Computed values

MACE-MPA-0 (machine-learned potential) gives intermetallic AgPt5 (space group P4/mmm) a volume per atom of 16 Å³ per atom.
DFT (r2SCAN) predicts that Cd2S2TeZn (space group Imm2) has a volume per atom of 26 Å³ per atom.
DFT (r2SCAN) gives intermetallic TaRh5 (space group P-62m) a volume per atom of 14 Å³ per atom.
PET-MAD-S 1.6 (machine-learned potential) gives wurtzite gallium arsenide (space group P63mc) a volume per atom of 23 Å³ per atom. As measured, GaAs (F-43m) has a volume of 22.59 Å³/atom (diffraction).
DFT-PBEsol gives intermetallic CaSc2In3 (space group P2/m) a volume per atom of 23 Å³ per atom.
hybrid DFT (HSE06) gives intermetallic TiAu5 (space group Cmmm) (at 20 GPa) a volume per atom of 16 Å³ per atom.
DFT (r2SCAN) gives lithium cadmium arsenide (LiCdAs) (space group P63mc) a volume per atom of 21 Å³ per atom.
DFT-PBEsol predicts that intermetallic HfTi2Zn3 (space group P4/mmm) has a volume per atom of 16 Å³ per atom.
DFT (LDA) predicts that barium strontium telluride (BaSr2Te3) (space group P-3m1) has a volume per atom of 37 Å³ per atom.
PET-OMat-S (machine-learned potential) gives NiCuIn4 (space group P4/mmm) a volume per atom of 21 Å³ per atom.
DFT-PBEsol predicts that gadolinium scandium oxide (Gd3ScO) (space group Pm-3m) (at 3 GPa) (remark: not the ground state) has a volume per atom of 22 Å³ per atom.
OFR2 gives tantalum zirconium nitride (TaZrN2) (space group Pmc21) a volume per atom of 14 Å³ per atom.
hybrid DFT (HSE06) predicts that strontium calcium fluoride (SrCa2F6) (space group P-31m) ((0001) biaxial strain, ε = +0.8%) has a volume per atom of 17 Å³ per atom.
GFN1-xTB (tight binding) predicts that CGe3Si6 (space group Cm) (uniaxially strained by -3% along [001]) has a volume per atom of 20 Å³ per atom.
MACE-MPA-0 (machine-learned potential) gives intermetallic ScMnRhPt (space group F-43m) a volume per atom of 16 Å³ per atom.
WC gives titanium tantalum germanide (Ti3TaGe2) (space group P-3m1) a volume per atom of 16 Å³ per atom.